| formula | space group | theory | volume [Å³ per atom] | experiment |
|---|---|---|---|---|
| Hf2V3Mo2 | C2/m | DFT (r2SCAN) | 16 | - |
| Ca2PdRh3Ge2P2 | C2 | DFT (PBEsol) | 17 | - |
| Co2Pt | I4_1/amd | MEAM (force field) | 13 | - |
| Cu3Ag4AuAl | Cm | DFT (PBEsol) | 15 | - |
| Zn3SSe2 | Cc | Stillinger-Weber (force field) | 22 | - |
| LuScCu2O2Se2 | P4mm | DFT (PBEsol) | 15 | - |
| Pb4SnS3Te2 | I4mm | MACE-MPA-0 (machine-learned potential) | 30 | - |
| TaNb3Mn2Ru6 | I4mm | DFT (r2SCAN) | 15 | - |
| NaYTl2Cl6 | R-3 | DFT (PBEsol) | 29 | - |
| AgBi2O3F | P2_1/m | r2SCAN+D4 | 16 | - |
| SrCaAs2P4 | P1 | hybrid DFT (HSE06) | 23 | - |
| CsCl-type YRh | - | PET-OMat-S (machine-learned potential) | 20 | volume = 19.77 Å³/atom (diffraction) |
| pyrite-type palladium pernitride | - | GAM | 14 | - |
| AsAgSe2 | R-3m | DFT (r2SCAN) | 21 | volume = 22.54 Å³/atom (diffraction) |
| Hf3In5 | Cmmm | DFT (PBEsol) | 21 | - |
| D019 WIr3 | P63/mmc | DFT (PBEsol) | 14 | volume = 14.35 Å³/atom (diffraction) |
| NaAg2Tl3S6 | C2/m | DFT (PBEsol) | 20 | - |
| TaNi4Al5 | P4/mmm | PET-OMat-S (machine-learned potential) | 13 | - |
| ilmenite-type sodium manganese trichloride | - | PET-OMat-S (machine-learned potential) | 24 | volume = 23.36 Å³/atom (diffraction) |
| MgAl2HfO6 | R3 | DFT (PBEsol) | 10 | - |
| YHf4Co5 | P4/mmm | DFT (r2SCAN) | 17 | - |
| SrCaPtAl | R3m | r2SCAN+SOC | 32 | - |
| MgSc2Pd3 | P4/mmm | r2SCAN+D3(BJ) | 17 | - |
| ScInTe2 | R-3m | PET-MAD-S 1.6 (machine-learned potential) | 30 | - |
| La2Os4Ga3CuC2 | I4mm | DFT (PBEsol) | 16 | - |
| AgAlS2 | P3m1 | TPSS | 18 | volume = 18.14 Å³/atom (diffraction) |
| RuIr5Ga4 | P4/mmm | SevenNet-l3i5 (machine-learned potential) | 14 | - |
| Sr3In4Ga2 | C2/m | DFT (r2SCAN) | 29 | - |
| Pt2Ni3Al5 | P2/m | DFT (r2SCAN) | 13 | - |
| Pb2Cd2S3Te | Cm | PET-MAD-S 1.6 (machine-learned potential) | 26 | - |
| SrCa5Pt3Li3 | Cm | DFT (PBEsol) | 28 | - |
| InAlGaN3 | Pmn2_1 | DFT (r2SCAN) | 12 | - |